Crystal, Space group, Method, Average volume per atom [Å^3/atom], experiment
KCoMo2O8, #164, r²SCAN, 15.5, -
elpasolite Rb2KScF6, -, r²SCAN, 18.4, "volume = 18.34 Å³/atom (300 K, diffraction)"